Simulation summary

Zr3SnS8, two-dimensional structure | r2SCAN | in-plane ⟨Y_2D⟩: 68.62 N/m
Pt3Bi2Se2 in #199 | PBE | volume per atom: 23.2 Å^3/atom
HfSSe in P3m1, +4.5% uniaxial strain along [0001], other dimensions held | optB88-vdW | minimum optical phonon frequency ω_min at the Γ point (imaginary modes negative): 107.3 cm⁻¹
zinc-blende CuBr, uniaxial strain ε = +2% along [111] | r2SCAN (remark: without LO-TO splitting) | highest Γ-point phonon frequency: 137 cm⁻¹ [expt.: unstrained CuBr (F-43m): highest zone-centre phonon = 138 cm⁻¹ (single crystal, 80 K, Raman)]
KAlTe2 in #140, under biaxial strain of +1% in the (001) plane | PBEsol | E(ε) − E(0): 0.812 meV per atom | mean biaxial stress (tension positive): 0.425 GPa
ordered In0.25Al0.75P0.5As0.5 in #160, under biaxial strain of -2.25% in the (0001) plane | GFN1-xTB (tight binding) | E(ε) − E(0): 9.646 meV per atom | mean biaxial stress (tension positive): -3.114 GPa
InAlO3 in #160, uniaxial strain ε = -0.8% along [0001] | PBE | lattice parameter a: 3.284 Å | c: 18.00 Å | crystal density: 5.622 g/cm3 | mean NN distance: 1.952 Å | shortest Al–X distance (X in the first shell): 1.890 Å | maximum first-shell bond length around aluminum: 1.900 Å
ordered AlP0.5As0.5 in #156 | PBE | reciprocal of the direction-averaged inverse hole effective mass: 0.337 m_0
GeSi5 in Imm2, +2% uniaxial strain along [001] | PBEsol | E(ε) − E(0): 2.991 meV per atom | longitudinal stress in uniaxial tension (+) or compression (−): 2.384 GPa
CoFePtNi9 in #99 | PBEsol (remark: doubtful: it includes the strain energy of another functional's geometry) | formation energy per atom: -0.03 eV per atom
NbW2Mo3 in Cmm2, -1.5% biaxial strain in the (010) plane | PBE | volume per atom: 16.0 Å^3/atom
Ti2TaC2Si in #186, +2.25% equibiaxial strain in (0001), other strain components zero | PBE | density of states within about 0.4 eV of the Fermi energy: 0.355 states/eV per atom | mean biaxial stress (tension positive): 9.038 GPa
rock-salt ZrN in Fm-3m | PBEsol | volume per atom: 11.8 Å^3/atom [expt.: volume = 11.99 Å³/atom (diffraction)]
In2GeHfO7 in #8, under biaxial strain of -3% in the (001) plane | HSE06@PBE | calculated lowest direct bandgap: 4.255 eV
CaSO4 in #216, uniaxial strain ε = +0.5% along [001] | HSE06@PBE | calculated energy band gap: 6.68 eV
Ca2N in #166 | r2SCAN | density of states within about 0.2 eV of the Fermi energy: 0.265 states/eV per atom | avg. Fermi velocity v_F: 5.210 10⁵ m/s
HfSiC2 in #156 | LDA (remark: doubtful: it includes the strain energy of another functional's geometry) | formation energy per atom: -0.05 eV per atom
ZnSiO3 in #44, uniaxial ε_[010] = -3%, ε_⊥ = 0 | PBE | reciprocal of the direction-averaged inverse hole effective mass: 0.986 m_0 | E(ε) − E(0): 8.545 meV per atom | longitudinal stress in uniaxial tension (+) or compression (−): -9.919 GPa
Ti4Al2CN in #164 | r2SCAN | density of states within about 0.2 eV of the Fermi energy: 0.444 states/eV per atom
CdZn2S3 in #156 | MACE-MPA-0 (machine-learned potential) | volume per atom: 22.1 Å^3/atom
SnSi5Ge6 in #156, under biaxial strain of -1.5% in the (0001) plane | PET-OMat-S (machine-learned potential) | volume per atom: 22.6 Å^3/atom
2H-CuGaO2 in #194 | PBE0+D4 | calculated energy band gap: 3.32 eV [expt.: CuGaO2 (phase not stated): optical gap = 3.6 eV (direct absorption edge, at F and L points)]
phenacite-type Ge3N4 | mBJ | calculated energy band gap: 3.62 eV
Sc6NiTe2 in #189, uniaxial strain ε = -1.6% along [11-20] | PET-OMat-S (machine-learned potential) | E(ε) − E(0): 1.529 meV per atom | longitudinal stress in uniaxial tension (+) or compression (−): -1.386 GPa
LiNbO3-type MgTiO3 in R3c | SevenNet-0+D3(BJ) (machine-learned potential) | formation energy per atom: -3.04 eV per atom [expt.: MgTiO3 (geikielite, rhombohedral, R-3): formation enthalpy = -1573 kJ/mol, or -3.2601 eV/atom (298 K)]
1T-CrTe2 | optB88-vdW | total magnetic moment per atom: 0.83 μB/atom [expt.: saturation moment per atom = 0.7 μB (magnetisation)]
ordered Mg0.5Zn0.5Al2O4 in #216, under biaxial strain of +1.5% in the (111) plane | rigid-ion Morse (force field) | E(ε) − E(0): 5.427 meV per atom | mean biaxial stress (tension positive): 6.085 GPa
ordered CuS0.5Te0.5 in #156 | r2SCAN | formation energy per atom: -0.15 eV per atom
chalcopyrite ZnSnAs2 in #122 | r2SCAN | volume per atom: 25.2 Å^3/atom [expt.: volume = 25.04 Å³/atom (diffraction)]
CoAgCu2 in #123, at 7.5 GPa | PBE | total magnetic moment per atom: 0.40 μB/atom
ordered Mg0.5Cd0.5SnO3 in #146 | SevenNet-l3i5+D3(BJ) (machine-learned potential) | formation energy per atom: -1.84 eV per atom
Sr2RuNbO6 in #123 | MACE-MPA-0 (machine-learned potential) | single-crystal elastic constant C44: 55.49 GPa